First-principles data

At the PBE level, orthorhombic Pb₂ZrSnO₆ [#25] (-1.5% axial strain in the [100] direction) shows a hole effective mass m_h* harmonically averaged over directions of 0.964 mₑ, a total energy per atom referenced to zero strain of 2.077 meV per atom and a σ_uniaxial (tensile > 0) of -2.875 GPa. According to LAK, cubic NaSn₂ [#227] (remark: doubtful: it includes the strain energy of another functional's geometry) has an energy relative to the I4/mmm phase of 99.40 meV per atom. According to PBE+D3(BJ), hexagonal TiMoS₄ [#187] (+3% biaxial (0001) strain at constant perpendicular cell length) (remark: doubtful) has a DOS within ~0.2 eV of E_F of 0.255 states/eV per atom. According to r²SCANh, monoclinic In₆Se₇ [#11] (+0.8% biaxial strain parallel to (001)) (remark: doubtful) has a computed direct band gap of 0.718 eV. Experiment gives unstrained In6Se7 (P21/m) a smallest direct gap of 0.81 eV (20 K, microthermoreflectance).